Simulation summary

antiperovskite Ca3TlN / r2SCAN / volume 23.8 Å³/atom
HgAuSeF (No. 51) / r2SCAN / volume 21.2 Å³/atom
Mo2O3 (molybdenum(III) oxide) (No. 167) / HSE06 / volume 10.7 Å³/atom
ZrOTe (No. 129) / optB86b-vdW / volume 19.8 Å³/atom
HfTiAl (P63/mmc) / PBEsol / volume 17.8 Å³/atom
SbAsSe3 (Pnma) / r2SCAN+rVV10 / volume 25.8 Å³/atom
TiV3 (No. 129) / r2SCAN / volume 14.4 Å³/atom
SrZn3O4 (No. 8) / r2SCAN / volume 13.6 Å³/atom
CaGeN2 (No. 122) / r2SCAN / volume 13.1 Å³/atom
CsCdP (No. 129) / HSE06 / volume 30.4 Å³/atom
In2SiTe (No. 122) / HSE06+D3 / volume 30.5 Å³/atom
Rb2PdP2 (Cmcm) / HSE06 / volume 29.4 Å³/atom
Sr2Au2Sn (No. 127) / r2SCAN+rVV10 / volume 27.0 Å³/atom
Ta5Al3B (No. 193) / r2SCAN / volume 15.6 Å³/atom
Y5Sc4GaGe3 (No. 8) / r2SCAN / volume 24.2 Å³/atom
NaNbS6 (No. 9) / r2SCAN+rVV10 / volume 20.9 Å³/atom
scheelite-type calcium molybdate (No. 88) / r2SCAN / volume 13.0 Å³/atom [experiment: volume 12.98 Å³/atom (diffraction)]
MnP-type rhodium germanide / r2SCAN / volume 15.1 Å³/atom [experiment: volume 15.01 Å³/atom (diffraction)]
Cu2NiSiO5 (No. 12) / r2SCAN+U / volume 11.3 Å³/atom
BaCu (No. 194) / vdW-DF3-opt2 / volume 34.3 Å³/atom
Sb2Se (No. 164) / optB86b-vdW / volume 28.9 Å³/atom
NbMn2Ni9 (No. 123) / r2SCAN / volume 11.5 Å³/atom
SrBeF4 (strontium fluoroberyllate) (No. 14) / r2SCAN+rVV10 / volume 12.1 Å³/atom
Ca3Hg (No. 62) / r2SCAN / volume 35.1 Å³/atom
ScCoAl (Cmcm) / r2SCAN / volume 15.5 Å³/atom
La4ThSbTe4 (No. 87) / r2SCAN+rVV10 / volume 33.3 Å³/atom
Ba3ZnO4 (No. 62) / HSE06 / volume 17.9 Å³/atom
ordered MgTe0.25Se0.75 (No. 31) / r2SCAN / volume 28.0 Å³/atom
Bi2SbTe3 (No. 164) / r2SCAN+rVV10 / volume 34.2 Å³/atom
Bi4As2S3 (No. 164) / r2SCAN+rVV10 / volume 26.4 Å³/atom
Ti6Co7Al16 (Fm-3m) / r2SCAN / volume 13.8 Å³/atom
PrVGe3 (P63/mmc) / r2SCAN / volume 19.4 Å³/atom